Computed values

Task: estimate the MACE-MPA-0 (machine-learned potential) result for PbK$_4$I$_6$ [Pbam, No. 55].
Answer: volume 45 Å3/atom

Q: What does GFN1-xTB (tight binding) give for GeSi$_5$ [P3m1, No. 156] (at p = 3 GPa)?
A: The volume is 22 Å3/atom.

Q: What does PBEsol give for In2Al4PAs5 [Cm]?
A: The volume is 24 Å3/atom.

Q: What does LDA give for Al$_2$Ca [I4/mmm, No. 139]?
A: The volume is 21 Å3/atom.
In experiments on Al2Ca (Fd-3m), the volume is 21.49 Å³/atom (diffraction).

Task: estimate the r2SCAN+D3(BJ) result for Mo$_3$WS$_2$Se$_6$ [Cm, No. 8] (-1.5% (100) biaxial strain).
Answer: volume 19 Å3/atom

Q: What does PBEsol give for Sn$_2$InAu$_9$ [P2, No. 3] (+1.2% (001) biaxial strain)?
A: The volume is 18 Å3/atom.

Q: What does SCAN give for cubic perovskite PbRbBr$_3$ (at p = 4 GPa)?
A: The volume is 36 Å3/atom.

Q: What does SCAN give for antifluorite Rb$_2$Se [Fm$\bar{3}$m, No. 225] (at p = 2 GPa)?
A: The volume is 39 Å3/atom.
In the lab, Rb2Se (Fm-3m) at ambient pressure shows a volume of 42.97 Å³/atom (diffraction).